## ScSbSeTe2 [R3m], biaxially strained by -3% in the (0001) plane
vdW-DF-cx results
remark: doubtful
mean density of states in a window of roughly ±0.2 eV centred on E_F: 0.040 states/eV per atom

## MnSO4 [Cmcm], FM spin arrangement
r2SCAN+rVV10 results
highest spin magnetic moment among all atomic sites: 4.597 μ_B
experiment: MnSO4 (orthorhombic, Cmcm): ordered moment 4.8 μB (for Mn, 4.2 K)

## CoPdB [Ima2]
MACE-MPA-0 (machine-learned potential) results
atomic volume: 10 Å³ per atom

## wurtzite-stannite Ag2ZnSnS4
r²SCAN results
D_calc: 4.772 g cm⁻³
mean NN distance: 2.395 Å
a-axis lattice constant: 7.719 Å
b lattice parameter: 7.168 Å
c-axis length: 6.642 Å
minimum distance from Sn to any other atom: 2.403 Å
experiment: Ag2ZnSnS4 (pirquitasite, I-4): density 4.822 g/cm³ (X-ray density, natural mineral)

## Si3C2 [Cm]
r²SCAN results
mean density of states in a window of roughly ±0.2 eV centred on E_F: 0.131 states/eV per atom

## PdNiGeSi [Pm]
MS2 results
remark: doubtful: it includes the strain energy of another functional's geometry
ΔE_f: -0.4 eV atom⁻¹

## MgSnN2 [I-42d]
HSE06@PBE results
calculated E_g: 2.0 eV
experiment: MgSnN2 (alloy, Fm-3m): band gap 2.3 eV

## Fe3PtNi [P4mm], [001] axis strained uniaxially by +2.4%
PET-OMat-S (machine-learned potential) results
atomic volume: 13 Å³ per atom

## HfWO4 [Cmmm], [001] axis strained uniaxially by -3%
LDA results
mean density of states in a window of roughly ±0.2 eV centred on E_F: 0.645 states/eV per atom

## Cu2Te [C2/c]
GGA-PBE results
minimum distance from Cu to any other atom: 2.509 Å

## Pb3Sn [P-4m2]
PET-MAD-S 1.6 (machine-learned potential) results
remark: without LO-TO splitting
top zone-centre optical mode: 148 cm⁻¹

## Al [Fm-3m]
EAM (force field) results
polycrystalline shear modulus in the Voigt-Reuss-Hill approximation: 25.66 GPa
Hill Young's modulus E_H: 69.09 GPa
c11: 104.6 GPa
c12: 59.97 GPa
c44: 28.17 GPa
Poisson's ratio from the Hill-averaged bulk and shear moduli: 0.346
experiment: shear modulus 26.2 GPa (fcc, 99.996 mass% purity), Young's modulus 70.3 GPa (293 K), C11 108.2 GPa (single crystal, 293 K, isothermal), C12 60.7 GPa (fcc, 298 K), C44 28.5 GPa (fcc), Poisson's ratio 0.33 (>99.5% pure)